Relaxed structures from a DFT study of Br on P's site in GaP (F-43m)

They can include metastable forms and reference structures, such as a clean host or a free molecule. Learned potentials proposed many of the starting structures, and made any amorphous part.

A periodic cell (BrGa27P26, charge +2), relaxed in r2SCAN:
54
Lattice="-8.178 0 8.178 0 8.178 8.178 -8.178 8.178 0" pbc="T T T"
Ga -2.723 5.45 2.74
Ga -0.201 2.939 2.928
Ga -5.254 7.987 2.923
P -4.09 4.08 4.084
P -6.837 6.794 4.108
P -9.555 9.517 4.108
Ga -10.904 5.46 5.45
Ga -2.723 2.739 5.451
Ga -5.434 5.451 5.45
Ga -0.013 5.451 5.454
Ga -8.165 8.191 5.478
Ga -2.722 8.159 5.452
Ga -5.455 10.9 5.48
P -6.846 4.109 6.793
P -9.544 6.822 6.81
P -4.09 6.815 6.82
P -12.245 9.518 6.796
P -6.808 9.543 6.824
P -9.533 12.257 6.82
Ga -5.249 2.937 7.974
Ga -0.193 7.987 7.98
Ga -8.171 5.489 8.179
Ga -2.721 5.452 8.162
Ga -10.878 8.191 8.188
Ga -5.452 8.181 8.18
Ga -8.172 10.902 8.182
Ga -2.752 10.901 8.18
Ga -5.46 13.609 8.188
P -9.557 4.109 9.506
P -12.244 6.794 9.519
P -6.813 6.823 9.54
Br -14.985 9.492 9.543
P -9.53 9.541 9.544
P -4.094 9.543 9.537
P -6.811 12.258 9.541
P -12.243 12.286 9.571
P -9.557 14.973 9.566
Ga -5.454 5.486 10.897
Ga -8.174 8.181 10.901
Ga -2.749 8.192 10.893
Ga -10.873 10.899 10.896
Ga -5.453 10.902 10.9
Ga -8.165 13.608 10.892
P -9.533 6.814 12.262
P -6.815 9.542 12.257
P -12.243 9.57 12.288
P -14.958 12.287 12.288
P -9.541 12.276 12.266
P -12.262 15 12.269
Ga -5.46 8.192 13.603
Ga -8.171 10.901 13.596
P -9.557 9.572 14.97
P -12.264 12.275 14.991
P -14.965 14.972 14.973

A periodic cell (BrGa27P26, charge -2), relaxed in r2SCAN:
54
Lattice="-8.178 0 8.178 0 8.178 8.178 -8.178 8.178 0" pbc="T T T"
Ga -0.403 0.685 0.688
Ga -8.108 10.45 2.658
Ga -6.131 8.86 3.109
P -4.054 4.096 4.04
P -6.866 6.818 4.101
P -9.596 9.461 4.139
Ga -2.656 2.751 5.379
Ga -5.421 5.489 5.375
Ga -8.24 8.111 5.515
P -12.114 9.486 6.663
P -6.79 4.11 6.756
P -4.072 6.82 6.796
P -6.821 9.535 6.797
P -9.495 12.273 6.777
P -9.548 6.733 6.859
Ga -5.11 2.942 7.839
Ga -2.657 5.485 8.143
Ga -10.898 2.776 8.154
Ga -8.175 5.384 8.221
Ga -13.614 5.55 8.155
Ga -10.942 8.071 8.225
Ga -5.445 8.187 8.168
Ga -8.172 10.907 8.182
Br -14.2 9.025 8.719
P -6.802 6.794 9.528
P -9.539 9.5 9.515
P -4.074 9.536 9.545
P -12.205 12.284 9.521
P -6.799 12.289 9.522
P -9.442 3.972 9.599
P -12.284 6.796 9.635
P -9.562 14.992 9.586
Ga -10.855 5.429 10.79
Ga -8.181 8.156 10.909
Ga -10.894 10.855 10.897
Ga -5.459 10.908 10.895
Ga -13.672 13.564 10.9
Ga -8.182 13.618 10.905
Ga -10.974 16.288 10.962
P -9.517 6.753 12.243
P -15.046 12.152 12.167
P -12.261 9.539 12.288
P -6.788 9.502 12.268
P -9.531 12.234 12.265
P -12.31 14.91 12.277
Ga -10.862 8.155 13.586
Ga -8.167 10.855 13.629
Ga -13.607 10.952 13.621
Ga -16.244 13.603 13.579
Ga -10.916 13.58 13.644
Ga -13.676 16.249 13.667
P -9.565 9.537 14.99
P -12.297 12.274 15.021
P -15.09 14.976 15.007

A periodic cell (BrGa27P26, charge -1, atomic moments summing to 0.4 μB), relaxed in r2SCAN:
54
Lattice="-8.178 0 8.178 0 8.178 8.178 -8.178 8.178 0" pbc="T T T"
Ga -5.437 2.735 2.712
Ga -10.901 8.2 2.751
Ga -7.997 10.677 2.958
Ga -6.251 8.934 3.223
P -4.052 4.1 4.04
P -6.898 6.853 4.086
P -9.582 9.507 4.183
Ga -5.428 5.513 5.344
Ga -2.724 2.741 5.427
Ga -10.882 5.429 5.474
Ga -8.243 8.119 5.548
P -6.804 4.129 6.709
P -4.087 6.819 6.788
P -12.178 9.505 6.755
P -6.81 9.549 6.807
P -9.535 12.269 6.803
P -9.544 6.741 6.9
Ga -5.193 2.961 7.871
Ga -0.234 7.915 7.87
Ga -10.817 2.703 8.215
Ga -8.147 5.368 8.222
Ga -13.523 5.496 8.248
Ga -2.714 5.462 8.164
Ga -5.449 8.185 8.162
Ga -8.176 10.907 8.181
Ga -10.951 8.074 8.254
Br -14.531 9.102 8.854
P -6.797 6.801 9.527
P -9.549 9.519 9.518
P -4.071 9.531 9.534
P -12.261 12.28 9.538
P -6.794 12.276 9.524
P -9.549 15.004 9.545
P -9.33 3.881 9.624
P -12.265 6.812 9.683
Ga -10.822 5.372 10.77
Ga -5.458 5.455 10.915
Ga -8.187 8.159 10.884
Ga -10.906 10.876 10.881
Ga -8.17 13.62 10.882
P -9.542 6.766 12.218
P -6.792 9.513 12.234
P -12.314 9.566 12.235
P -9.547 12.259 12.227
P -14.938 12.287 12.32
P -12.242 14.969 12.272
Ga -10.943 8.145 13.52
Ga -8.18 5.427 13.583
Ga -8.164 10.886 13.565
Ga -13.624 16.336 13.622
Ga -13.551 10.953 13.69
P -9.578 9.528 14.891
P -14.966 14.876 14.928
P -12.201 12.261 15.064

A periodic cell (BrGa27P26, charge +1, atomic moments summing to 0.4 μB), relaxed in r2SCAN:
54
Lattice="-8.178 0 8.178 0 8.178 8.178 -8.178 8.178 0" pbc="T T T"
Ga -2.713 5.435 2.729
Ga -0.179 2.891 2.903
Ga -5.247 7.965 2.917
P -4.081 4.072 4.079
P -6.825 6.782 4.107
P -9.548 9.526 4.095
Ga -5.429 5.434 5.45
Ga -0.003 5.44 5.441
Ga -2.715 8.153 5.442
Ga -10.894 10.897 5.444
Ga -8.17 8.183 5.455
Ga -5.452 10.899 5.455
P -6.827 4.096 6.79
P -9.537 6.814 6.802
P -4.083 6.808 6.811
P -12.243 9.527 6.789
P -6.803 9.533 6.808
P -9.529 12.253 6.809
Ga -5.259 2.888 7.983
Ga -0.188 7.971 7.975
Ga -2.719 5.441 8.159
Ga -8.17 5.462 8.167
Ga -10.886 8.183 8.168
Ga -5.445 8.174 8.171
Ga -8.171 10.893 8.168
Ga -2.735 10.901 8.173
Ga -5.45 13.612 8.174
P -9.547 4.097 9.511
P -12.234 6.785 9.515
P -6.808 6.809 9.531
Br -14.982 9.445 9.536
P -9.531 9.531 9.533
P -4.082 9.535 9.53
P -12.244 12.275 9.544
P -6.806 12.253 9.528
P -9.553 14.965 9.552
Ga -5.447 5.461 10.891
Ga -8.169 8.174 10.893
Ga -2.732 8.183 10.894
Ga -10.881 10.9 10.883
Ga -5.444 10.898 10.892
Ga -8.161 13.607 10.887
P -9.528 6.805 12.253
P -6.806 9.534 12.252
P -12.237 9.557 12.276
P -14.97 12.276 12.273
P -9.533 12.264 12.254
P -12.26 14.991 12.26
Ga -5.447 8.184 13.609
Ga -8.162 10.899 13.599
Ga -10.898 13.63 13.619
P -9.552 9.561 14.962
P -12.262 12.265 14.982
P -14.968 14.965 14.963

A periodic cell (BrGa27P26, charge -4), relaxed in r2SCAN with forces of up to 0.12 eV/Å left:
54
Lattice="-8.178 0 8.178 0 8.178 8.178 -8.178 8.178 0" pbc="T T T"
Ga -0.154 0.36 0.41
Ga -7.938 10.114 2.462
Ga -5.461 2.738 2.751
Ga -8.223 5.453 2.769
Ga -5.853 8.557 2.836
P -4.056 4.112 4.059
P -6.852 6.783 4.141
P -9.519 9.419 4.063
Ga -2.57 2.735 5.293
Ga -8.187 2.724 5.528
Ga -5.45 5.449 5.462
Ga -8.244 8.092 5.512
P -12.039 9.466 6.574
P -6.839 4.119 6.835
P -4.103 6.857 6.829
P -6.848 9.521 6.825
P -9.512 12.277 6.778
P -9.567 6.736 6.91
Ga -4.617 3.429 7.367
Ga -10.902 2.777 8.224
Ga -2.777 5.399 8.157
Ga -13.678 5.579 8.217
Ga -10.965 8.142 8.21
Ga -5.482 8.179 8.209
Ga -8.2 10.911 8.183
Ga -8.228 5.337 8.261
Br -14.068 9.383 8.468
P -6.834 6.768 9.579
P -9.571 9.536 9.562
P -4.101 9.52 9.581
P -12.297 12.271 9.604
P -6.837 12.282 9.562
P -9.615 14.934 9.561
P -9.458 3.937 9.67
P -12.372 6.921 9.668
Ga -10.915 5.452 10.797
Ga -8.205 8.157 10.937
Ga -10.957 10.904 10.944
Ga -13.701 13.514 10.982
Ga -10.96 16.263 10.965
P -15.114 12.102 12.186
P -9.557 6.77 12.283
P -12.283 9.538 12.324
P -6.825 9.531 12.306
P -9.555 12.241 12.306
P -12.345 14.914 12.303
Ga -10.895 8.194 13.633
Ga -13.661 10.951 13.627
Ga -16.257 13.599 13.624
Ga -10.946 13.596 13.685
Ga -13.665 16.296 13.691
P -9.592 9.55 15.025
P -12.341 12.283 15.076
P -15.133 15.06 15.068

A periodic cell (BrGa27P26, charge -4, atomic moments summing to 1 μB), relaxed in r2SCAN:
54
Lattice="-8.178 0 8.178 0 8.178 8.178 -8.178 8.178 0" pbc="T T T"
Ga -8.306 8.472 0.449
Ga -7.843 10.133 2.369
Ga -5.465 2.732 2.75
Ga -5.886 8.509 2.813
P -9.456 9.445 3.991
P -4.063 4.115 4.061
P -6.875 6.773 4.15
Ga -2.521 2.738 5.238
Ga -5.477 5.464 5.441
Ga -8.195 2.708 5.539
Ga -13.661 8.136 5.526
Ga -8.258 8.104 5.503
P -11.946 9.437 6.489
P -6.847 4.149 6.816
P -4.102 6.827 6.825
P -6.848 9.521 6.822
P -9.52 12.282 6.783
P -9.57 6.741 6.909
Ga -4.751 3.242 7.488
Ga -10.887 2.778 8.23
Ga -13.673 5.568 8.218
Ga -10.968 8.146 8.204
Ga -5.481 8.172 8.207
Ga -8.2 10.908 8.184
Ga -10.932 13.6 8.189
Ga -8.229 5.359 8.268
Br -14.032 9.492 8.455
P -6.838 6.784 9.583
P -9.573 9.534 9.559
P -4.101 9.523 9.579
P -12.282 12.297 9.593
P -6.842 12.283 9.566
P -9.64 14.916 9.591
P -9.45 3.952 9.678
P -12.388 6.932 9.66
Ga -10.917 5.473 10.785
Ga -8.215 8.16 10.946
Ga -10.97 10.887 10.942
Ga -13.708 13.534 10.982
Ga -8.24 13.615 10.961
Ga -10.967 16.272 10.979
P -15.12 12.13 12.189
P -9.565 6.777 12.293
P -12.313 9.523 12.315
P -6.827 9.531 12.309
P -9.575 12.221 12.322
P -12.353 14.917 12.313
Ga -10.896 8.21 13.638
Ga -13.67 10.956 13.618
Ga -16.247 13.633 13.635
Ga -10.955 13.597 13.694
P -9.578 9.525 15.059
P -12.339 12.271 15.078
P -15.121 15.082 15.101

A periodic cell (BrGa27P26, charge -3, atomic moments summing to 0.5 μB), relaxed in r2SCAN with forces of up to 0.12 eV/Å left:
54
Lattice="-8.178 0 8.178 0 8.178 8.178 -8.178 8.178 0" pbc="T T T"
Ga -0.215 0.416 0.441
Ga -7.95 10.142 2.501
Ga -5.46 2.733 2.736
Ga -5.868 8.581 2.898
P -4.061 4.11 4.053
P -6.866 6.788 4.139
P -9.529 9.429 4.075
Ga -2.572 2.755 5.291
Ga -5.448 5.466 5.426
Ga -8.187 2.703 5.492
Ga -8.246 8.1 5.521
P -12.028 9.487 6.567
P -6.831 4.132 6.791
P -4.092 6.829 6.819
P -6.839 9.522 6.82
P -9.512 12.28 6.783
P -9.565 6.737 6.903
Ga -4.825 3.218 7.562
Ga -10.907 2.788 8.211
Ga -13.675 5.58 8.21
Ga -10.961 8.134 8.217
Ga -5.469 8.176 8.197
Ga -8.189 10.909 8.182
Ga -10.894 13.626 8.169
Ga -8.22 5.349 8.261
Br -14.074 9.325 8.515
P -9.555 9.525 9.548
P -6.825 6.773 9.562
P -4.094 9.524 9.568
P -12.241 12.297 9.572
P -6.832 12.285 9.556
P -9.601 14.957 9.587
P -9.451 3.936 9.659
P -12.366 6.909 9.671
Ga -10.901 5.454 10.796
Ga -8.196 8.152 10.927
Ga -10.929 10.881 10.929
Ga -8.216 13.621 10.943
Ga -13.701 13.527 10.957
Ga -10.975 16.277 10.973
P -15.1 12.105 12.172
P -9.548 6.768 12.27
P -6.816 9.523 12.288
P -12.272 9.553 12.33
P -9.56 12.242 12.3
P -12.344 14.912 12.3
Ga -10.887 8.179 13.619
Ga -13.656 10.961 13.632
Ga -16.259 13.609 13.609
Ga -10.946 13.598 13.682
Ga -13.672 16.296 13.686
P -9.602 9.559 15.007
P -12.339 12.292 15.069
P -15.136 15.059 15.067

A periodic cell (BrGa27P26), relaxed in r2SCAN:
54
Lattice="-8.178 0 8.178 0 8.178 8.178 -8.178 8.178 0" pbc="T T T"
Ga -2.741 0.053 2.705
Ga -5.445 2.77 2.72
Ga -8.166 5.472 2.748
Ga -0.135 2.904 2.879
Ga -4.749 7.473 3.422
P -4.095 4.141 4.07
P -9.556 9.563 4.103
P -6.883 6.805 4.151
Ga -5.462 0.052 5.419
Ga -2.741 2.786 5.43
Ga -10.905 5.477 5.443
Ga -5.468 5.47 5.464
Ga -8.191 8.195 5.462
P -6.856 4.095 6.826
P -9.55 6.847 6.799
P -4.109 6.85 6.818
P -12.25 9.563 6.79
P -6.825 9.576 6.804
P -9.542 12.308 6.802
Ga -5.296 2.903 8.031
Ga -0.146 8.06 8.026
Ga -10.909 2.752 8.162
Ga -13.6 5.476 8.18
Ga -8.185 5.488 8.163
Ga -2.741 5.495 8.154
Ga -10.887 8.199 8.156
Ga -5.463 8.214 8.168
Ga -8.174 10.949 8.167
P -9.518 4.096 9.497
P -12.201 6.812 9.463
P -6.825 6.85 9.524
P -9.542 9.581 9.518
P -4.099 9.582 9.523
P -6.812 12.309 9.534
Br -14.936 9.477 9.595
P -12.242 12.308 9.564
P -9.55 15.002 9.56
Ga -10.887 5.477 10.876
Ga -5.457 5.509 10.887
Ga -8.181 8.217 10.882
Ga -10.891 10.923 10.915
P -9.528 6.85 12.239
P -6.824 9.584 12.243
P -12.236 9.627 12.291
P -14.956 12.311 12.285
P -9.545 12.292 12.256
P -12.261 15.031 12.259
Ga -8.189 5.499 13.606
Ga -10.922 8.187 13.605
Ga -13.609 10.925 13.637
Ga -8.188 10.929 13.612
P -9.554 9.583 14.97
P -12.267 12.292 14.986
P -14.964 15.009 14.974

A periodic cell (BrGa27P26), relaxed in r2SCAN with forces of up to 0.16 eV/Å left:
54
Lattice="-8.178 0 8.178 0 8.178 8.178 -8.178 8.178 0" pbc="T T T"
Ga -0.315 0.501 0.481
Ga -0.281 2.361 2.339
Ga -5.437 2.742 2.695
Ga -5.074 7.926 2.946
P -4.051 4.098 4.054
P -6.794 6.831 4.065
P -9.604 9.486 4.071
Ga -8.14 2.739 5.414
Ga -2.645 2.754 5.386
Ga -5.4 5.48 5.417
Ga -8.182 8.203 5.427
P -12.149 9.531 6.693
P -6.771 4.118 6.775
P -9.528 6.8 6.762
P -4.04 6.838 6.797
P -6.801 9.544 6.774
P -9.479 12.289 6.769
Ga -5.038 3.015 7.869
Ga -8.161 5.474 8.149
Ga -8.149 10.918 8.144
Ga -10.799 13.69 8.135
Ga -10.859 8.181 8.153
Ga -5.432 8.199 8.151
P -9.57 4.11 9.44
Br -14.133 9.448 9.376
P -12.161 6.714 9.496
P -6.791 6.813 9.506
P -9.495 9.537 9.51
P -4.077 9.56 9.511
P -6.796 12.287 9.509
P -12.139 12.356 9.532
P -9.575 15.009 9.599
Ga -10.81 5.424 10.888
Ga -5.52 5.371 10.877
Ga -2.838 8.124 10.95
Ga -8.143 8.176 10.885
Ga -10.836 10.9 10.875
Ga -8.156 13.637 10.87
P -15.121 12.075 12.044
P -6.786 9.546 12.249
P -9.47 6.795 12.258
P -12.145 9.556 12.327
P -9.515 12.296 12.258
P -12.383 14.945 12.272
Ga -13.693 10.923 13.517
Ga -16.236 13.61 13.588
Ga -10.942 13.638 13.595
Ga -10.784 8.169 13.655
Ga -13.698 16.33 13.68
P -12.37 12.306 14.912
P -9.541 9.634 14.972
P -15.13 15.129 15.094
Ga -10.99 10.992 16.255
Ga -13.703 13.709 16.281

A periodic cell (BrGa27P26, atomic moments summing to 0.9 μB), relaxed in r2SCAN with forces of up to 0.12 eV/Å left:
54
Lattice="-8.178 0 8.178 0 8.178 8.178 -8.178 8.178 0" pbc="T T T"
Ga -2.73 0.03 2.72
Ga -5.438 2.759 2.728
Ga -8.164 5.476 2.726
Ga -0.144 2.864 2.873
Ga -4.978 7.74 3.189
P -4.085 4.13 4.08
P -6.856 6.815 4.139
P -9.557 9.559 4.106
Ga -5.45 0.032 5.439
Ga -8.163 2.754 5.443
Ga -2.736 2.753 5.431
Ga -10.897 5.481 5.449
Ga -5.444 5.474 5.456
Ga -8.186 8.211 5.468
P -6.819 4.115 6.814
P -9.534 6.842 6.814
P -4.094 6.85 6.814
P -12.242 9.562 6.787
P -6.81 9.57 6.816
P -9.545 12.29 6.803
Ga -5.3 2.86 8.028
Ga -0.158 8.042 8.011
Ga -10.901 2.751 8.184
Ga -13.622 5.474 8.184
Ga -8.168 5.475 8.177
Ga -2.73 5.478 8.16
Ga -10.882 8.215 8.16
Ga -5.447 8.204 8.181
Ga -8.176 10.938 8.168
P -9.531 4.116 9.527
P -12.21 6.817 9.487
P -6.81 6.842 9.538
P -9.532 9.573 9.535
P -4.084 9.569 9.541
P -12.249 12.301 9.541
P -6.809 12.294 9.54
P -9.55 15 9.547
Br -14.977 9.476 9.56
Ga -10.891 5.477 10.898
Ga -5.452 5.48 10.893
Ga -8.167 8.207 10.897
Ga -10.883 10.944 10.896
P -9.533 6.852 12.252
P -12.228 9.636 12.299
P -6.806 9.571 12.26
P -14.982 12.304 12.277
P -9.529 12.297 12.264
P -12.264 15.018 12.262
Ga -8.189 5.478 13.616
Ga -10.911 8.194 13.616
Ga -13.629 10.945 13.646
P -9.547 9.586 14.975
P -12.259 12.297 14.998
P -14.978 15 14.974

A periodic cell (BrGa27P26, charge -1, atomic moments summing to 0.4 μB), relaxed in r2SCAN:
54
Lattice="-8.178 0 8.178 0 8.178 8.178 -8.178 8.178 0" pbc="T T T"
Ga -5.419 2.771 2.733
Ga -8.175 5.485 2.72
Ga -10.896 8.221 2.792
Ga -7.969 10.734 3.032
Ga -6.227 8.968 3.133
P -4.035 4.139 4.064
P -6.883 6.906 4.087
P -9.575 9.547 4.215
Ga -5.418 5.565 5.36
Ga -2.705 2.787 5.463
Ga -10.864 5.454 5.505
Ga -13.59 8.192 5.467
Ga -8.225 8.156 5.568
P -6.785 4.161 6.722
P -4.081 6.863 6.802
P -12.156 9.54 6.776
P -6.8 9.59 6.837
P -9.525 12.314 6.84
P -9.519 6.775 6.924
Ga -0.47 7.672 7.632
Ga -5.209 2.945 7.916
Ga -10.785 2.719 8.234
Ga -8.117 5.394 8.244
Ga -2.712 5.515 8.19
Ga -5.431 8.223 8.186
Ga -8.165 10.947 8.21
Ga -13.504 5.521 8.265
Ga -10.93 8.11 8.271
Br -14.656 9.19 8.815
P -9.537 9.554 9.545
P -9.294 3.893 9.648
P -6.78 6.838 9.554
P -4.051 9.565 9.564
P -12.269 12.311 9.557
P -6.779 12.317 9.55
P -9.567 15.036 9.595
P -12.241 6.837 9.696
Ga -10.793 5.401 10.798
Ga -8.169 8.195 10.909
Ga -10.909 10.917 10.896
Ga -13.621 13.671 10.949
P -9.525 6.807 12.241
P -12.331 9.609 12.232
P -6.767 9.545 12.259
P -9.534 12.284 12.254
P -12.221 15 12.308
P -14.927 12.343 12.362
Ga -10.953 8.197 13.524
Ga -8.167 5.485 13.636
Ga -8.148 10.915 13.587
Ga -13.538 10.994 13.716
P -9.58 9.576 14.882
P -14.898 14.913 14.943
P -12.177 12.28 15.099

A periodic cell (BrGa27P26, charge -1, atomic moments summing to 0.4 μB), relaxed in r2SCAN with forces of up to 0.15 eV/Å left:
54
Lattice="-8.178 0 8.178 0 8.178 8.178 -8.178 8.178 0" pbc="T T T"
Ga -0.219 2.952 3.014
Ga -4.941 7.653 3.274
P -4.085 4.101 4.067
P -6.847 6.685 4.176
P -9.623 9.535 4.154
Ga -8.175 8.162 5.435
Ga -2.767 2.75 5.471
Ga -5.439 5.398 5.499
Ga -2.67 8.165 5.5
P -12.269 9.493 6.708
P -6.865 4.066 6.761
P -9.555 6.789 6.762
P -4.062 6.785 6.82
P -6.81 9.53 6.798
P -9.552 12.286 6.817
Ga -7.672 0.463 7.918
Ga -5.822 2.32 7.923
Ga -8.174 5.443 8.124
Ga -10.901 8.177 8.094
Ga -5.429 8.166 8.152
Ga -8.173 10.915 8.15
Ga -10.907 13.616 8.241
P -12.444 12.07 9.365
P -9.388 15.116 9.372
P -9.525 4.088 9.515
P -12.227 6.815 9.472
P -6.816 6.8 9.496
P -9.555 9.534 9.483
P -4.064 9.539 9.511
P -6.803 12.289 9.502
Br -15.049 9.358 10.492
Ga -5.443 5.365 10.783
Ga -10.982 10.906 10.797
Ga -8.204 13.693 10.814
Ga -10.812 16.329 10.793
Ga -10.902 5.476 10.877
Ga -8.174 8.19 10.852
Ga -5.439 10.918 10.863
P -9.577 12.273 12.117
P -12.229 14.94 12.101
P -9.524 6.829 12.246
P -6.811 9.551 12.213
P -12.16 9.571 12.34
P -14.974 12.346 12.329
Ga -5.381 8.123 13.473
Ga -8.236 10.961 13.52
Ga -10.899 13.619 13.533
Ga -13.617 10.898 13.624
Ga -8.183 5.511 13.668
P -14.908 15.009 14.918
P -9.502 9.587 14.962
P -12.238 12.273 14.957
Ga -10.887 10.9 16.324
Ga -13.603 13.636 16.313

A periodic cell (BrGa27P26), relaxed in r2SCAN:
54
Lattice="-8.178 0 8.178 0 8.178 8.178 -8.178 8.178 0" pbc="T T T"
Ga -5.429 2.754 2.725
Ga -8.162 5.476 2.709
Ga -2.726 0.049 2.766
Ga -7.965 10.732 3.059
Ga -6.218 8.957 3.219
P -4.048 4.121 4.052
P -6.895 6.889 4.101
P -9.581 9.527 4.207
Ga -5.425 5.543 5.342
Ga -2.72 2.768 5.442
Ga -5.443 0.01 5.45
Ga -10.866 5.459 5.502
Ga -8.242 8.145 5.576
P -6.805 4.162 6.71
P -4.094 6.852 6.782
P -12.166 9.52 6.769
P -6.807 9.582 6.827
P -9.532 12.29 6.822
P -9.531 6.769 6.931
Ga -5.178 2.991 7.851
Ga -0.205 7.96 7.869
Ga -10.803 2.726 8.243
Ga -8.13 5.388 8.245
Ga -2.721 5.502 8.15
Ga -5.443 8.214 8.171
Ga -8.168 10.935 8.204
Ga -13.512 5.52 8.284
Ga -10.939 8.101 8.279
Br -14.594 9.203 8.873
P -6.79 6.832 9.543
P -9.541 9.546 9.537
P -4.065 9.555 9.547
P -12.252 12.323 9.541
P -6.784 12.301 9.545
P -9.548 15.031 9.55
P -9.294 3.88 9.651
P -12.251 6.839 9.709
Ga -10.806 5.381 10.793
Ga -5.446 5.505 10.934
Ga -8.18 8.184 10.898
Ga -10.899 10.919 10.882
P -9.538 6.794 12.229
P -6.786 9.536 12.244
P -9.54 12.293 12.247
P -12.312 9.629 12.253
P -12.224 14.996 12.297
P -14.918 12.351 12.37
Ga -10.963 8.172 13.511
Ga -8.182 5.47 13.617
Ga -8.154 10.906 13.567
Ga -13.54 11.004 13.737
P -9.586 9.556 14.888
P -14.945 14.906 14.957
P -12.179 12.297 15.1

A periodic cell (BrGa27P26, charge -1, atomic moments summing to 0.5 μB), relaxed in r2SCAN:
54
Lattice="-8.178 0 8.178 0 8.178 8.178 -8.178 8.178 0" pbc="T T T"
Ga -2.732 0.043 2.713
Ga -5.434 2.773 2.731
Ga -8.162 5.488 2.746
Ga -0.124 2.846 2.857
Ga -4.708 7.456 3.461
P -4.089 4.146 4.078
P -6.88 6.831 4.137
P -9.561 9.57 4.102
Ga -5.456 0.045 5.435
Ga -2.744 2.763 5.421
Ga -10.903 5.479 5.444
Ga -8.182 2.756 5.453
Ga -5.467 5.491 5.452
Ga -8.198 8.204 5.456
P -6.825 4.103 6.822
P -9.544 6.848 6.807
P -4.111 6.858 6.826
P -12.247 9.576 6.783
P -6.823 9.578 6.809
P -9.553 12.31 6.792
Ga -0.148 8.06 8.025
Ga -5.32 2.841 8.05
Ga -10.896 8.21 8.149
Ga -10.89 2.756 8.165
Ga -13.603 5.491 8.184
Ga -8.18 5.467 8.165
Ga -2.743 5.491 8.16
Ga -5.457 8.215 8.182
Ga -8.181 10.959 8.161
P -9.522 4.105 9.524
P -12.213 6.835 9.466
P -6.82 6.846 9.527
P -9.536 9.581 9.52
P -4.087 9.585 9.532
P -12.251 12.302 9.537
P -6.808 12.309 9.539
P -9.552 15.005 9.547
Br -14.963 9.451 9.58
Ga -10.898 5.493 10.877
Ga -5.46 5.482 10.884
Ga -8.166 8.216 10.887
Ga -10.894 10.94 10.903
P -9.522 6.859 12.235
P -6.815 9.586 12.255
P -12.247 9.653 12.275
P -14.983 12.304 12.276
P -9.536 12.296 12.256
P -12.27 15.024 12.256
Ga -8.186 5.494 13.602
Ga -10.946 8.186 13.582
Ga -13.616 10.939 13.631
P -9.56 9.568 14.963
P -12.267 12.295 14.992
P -14.979 15.008 14.974

A periodic cell (BrGa27P26, charge -1, atomic moments summing to 0.5 μB), relaxed in r2SCAN with forces of up to 0.15 eV/Å left:
54
Lattice="-8.178 0 8.178 0 8.178 8.178 -8.178 8.178 0" pbc="T T T"
Ga -2.651 2.757 0.109
Ga -5.446 5.523 0.078
Ga -5.439 2.732 2.743
Ga -8.158 5.445 2.767
Ga -10.892 8.194 2.784
Ga -7.777 10.434 2.785
Ga -5.879 8.576 2.921
P -4.067 4.117 4.061
P -9.488 9.493 4.138
P -6.883 6.823 4.165
Ga -0.021 5.348 5.335
Ga -2.644 2.741 5.354
Ga -5.441 5.496 5.398
Ga -10.903 5.454 5.528
Ga -8.244 8.124 5.579
P -12.151 9.551 6.691
P -6.838 4.172 6.755
P -4.084 6.822 6.814
P -6.81 9.539 6.847
P -9.537 12.258 6.809
P -9.579 6.774 6.96
Ga -5.153 3.034 7.817
Ga -0.282 7.899 7.837
Ga -2.708 5.468 8.176
Ga -5.441 8.185 8.2
Ga -8.177 10.907 8.192
Ga -8.192 5.385 8.288
Ga -10.989 8.179 8.265
Br -14.674 9.253 8.472
P -6.798 6.81 9.566
P -9.544 9.543 9.56
P -4.069 9.531 9.574
P -12.236 12.284 9.558
P -6.818 12.267 9.566
P -9.538 14.989 9.575
P -9.349 3.913 9.711
P -12.442 6.982 9.684
Ga -10.927 5.463 10.761
Ga -8.187 8.165 10.918
Ga -10.897 10.886 10.937
Ga -13.642 13.617 10.941
P -9.569 6.781 12.231
P -6.816 9.536 12.271
P -12.279 9.588 12.315
P -14.952 12.195 12.264
P -9.553 12.28 12.291
P -12.248 14.966 12.291
Ga -10.935 8.167 13.565
Ga -5.461 8.168 13.631
Ga -8.174 10.896 13.627
Ga -13.578 10.962 13.724
P -9.624 9.562 14.939
P -15.018 14.847 14.863
P -12.232 12.294 15.118
